Simulation summary

PtPdCo (space group P3m1) | EAM (force field) | volume 13.6 Å³/atom
α-quartz-type gallium arsenate | SevenNet-0+D3(BJ) (machine-learned potential) | volume 13.8 Å³/atom; vs observed: volume 13.63 Å³/atom (293 K, diffraction)
Al3In3N2As4 (space group P3m1), 1 GPa | PET-OMat-S (machine-learned potential) | volume 21.3 Å³/atom
Ge5Si9 (space group C2), under biaxial strain of -0.8% in the (001) plane | Tersoff (force field) | volume 20.7 Å³/atom
Cu3BiS3 (space group R-3), under biaxial strain of +0.8% in the (0001) plane | DFT-PBEsol | volume 18.2 Å³/atom; vs observed: unstrained Cu3BiS3 (P212121): volume 19.26 Å³/atom (diffraction)
ringwoodite (magnesium orthosilicate) | PBE+D3(BJ) | volume 9.5 Å³/atom; vs observed: volume 9.36 Å³/atom (diffraction)
ScBiN2 (space group C2/m) | PET-OMat-S (machine-learned potential) | volume 14.3 Å³/atom
ZrHfCaSrO6 (space group F-43m), 3 GPa | DFT-r2SCAN | volume 13.7 Å³/atom
Pb6S5Se (space group C2/m), 2 GPa | PET-OMAD-S (machine-learned potential) | volume 25.3 Å³/atom
Ti2SiPb (space group P-6m2) | DFT (LDA) | volume 18.7 Å³/atom
AlCdY3S7 (space group P63), under biaxial strain of -0.75% in the (0001) plane | DFT-PBEsol | volume 20.3 Å³/atom
W2S3Se (space group Cm), -1.5% uniaxial strain along [010] | PBE+D3(BJ) | volume 17.8 Å³/atom